Computed values

CaH (P4/nmm) | r2SCAN+rVV10 | volume: 20.8 Å3/atom
MoZnSr$_{2}$O$_{6}$ (I4/m, #87) | DFT-HSE06 | computed energy band gap: 3.65 eV; vs experiment: band gap 2.7 eV (powder, diffuse reflectance)
Pt$_{5}$Tc$_{4}$B (R3m, #160) | DFT-r2SCAN | D$_{calc}$: 16.39 g/cm3 | ΔE vs. competing phases: 136 meV per atom | E$_{coh}$: 6.10 eV per atom | electronic DOS g(E$_{F}$): 0.95 per eV per atom
ZrGa$_{2}$S$_{4}$ (P3m1, #156) | r2SCAN+rVV10 | volume: 22.4 Å3/atom
In$_{2}$Na (Imma, #74) | linear response in PBEsol | electron-phonon mass enhancement parameter λ: 0.83
SnKSb (P6$_{3}$mc, #186) | r2SCAN+rVV10 with independent particles and HSE06's gap | electronic contribution to the relative permittivity at the independent-particle level: 10.34 | variation of the optical absorption onset with polarisation: 0.65 eV | maximum theoretical power conversion efficiency (PCE) of a solar absorber layer 500 nm thick: 19.1 % | absorption coefficient at 589 nm: 19.25 per μm
RhReHf$_{2}$ (Fm$\bar{3}$m, #225) | DFT-PBEsol | volume: 16.9 Å3/atom
eringaite (calcium scandium silicate) | DFT-r2SCAN | formation energy from the elements: -3.46 eV per atom
MgSbO(BO3) (Pnma) | r2SCAN+rVV10 | net spin moment: 0.00 μB per atom
double perovskite cesium sodium iron chloride (Fm$\bar{3}$m, #225) | r2SCAN+rVV10 | highest magnetic moment on any atom: 4.00 μB | saturation magnetic polarisation J$_{s}$: 0.00 T | lowest energy among non-FM spin configurations, referenced to FM: -7 meV per magnetic atom; vs experiment: ordered moment 3.4 μB (for Fe, 1.5 K, neutron powder diffraction)
Bi$_{2}$OsZr$_{6}$ (P$\bar{6}$, #174) | DFT-r2SCAN | formation energy from the elements: -0.35 eV per atom
Nb$_{4}$N$_{5}$ (I4/m, #87) | r2SCAN, for the best-conducting or the mean polarisation | threshold energy for interband transitions to give ε″ = 1 (most conductive or averaged polarisation): 0.62 eV | E$_{pl}$ of the lowest plasmon mode (best-conducting or average polarization): 15.50 eV